At the HSE level, K₉HC₁₃O(OH)₈ (P1) shows a computed VBM–CBM gap of 0.18 eV.
At the r²SCAN level, CrRe₂N₂ (Pbcm) shows a computed VBM–CBM gap of 0.00 eV.
As measured, BiRhO3 (Pnma) has a band gap of 1.3 eV (powder, diffuse reflectance). According to HSE06+D3, BiRhO₃ (R3̄) has a computed VBM–CBM gap of 2.40 eV.
At the G0W0 with spin-orbit coupling level, Cd₃SiO₅ (P4₂/mcm) shows a computed VBM–CBM gap of 1.75 eV.
Measurements on Y2O2S (P-3m1) find a band gap of 4.7 eV. At the r²SCAN level, Y₂O₂S (P6₃/mmc) shows a computed VBM–CBM gap of 3.29 eV.
At the r²SCAN level, Zr₂Fe₃Al (R3̄m) shows a computed VBM–CBM gap of 0.00 eV.
According to r²SCAN+rVV10, K3Sr16Sm5SbAsS22 (P1) (remark: 4f levels left out) has a computed VBM–CBM gap of 1.46 eV.
According to HSE, La3In2Al3O12 (Ia-3d) has a computed VBM–CBM gap of 5.25 eV.
According to HSE, Sr₄Zn₂Ta₂O₁₁ (Cm) has a computed VBM–CBM gap of 4.04 eV.
According to HSE, W₁₈MoS₃₅ (P3m1) has a computed VBM–CBM gap of 1.30 eV.
At the HSE level, Li₄BaCa₂Si₂N₆ (C2/m) shows a computed VBM–CBM gap of 3.20 eV.
At the HSE level, Cs₂NaAlAs₂ (Ibam) shows a computed VBM–CBM gap of 2.08 eV.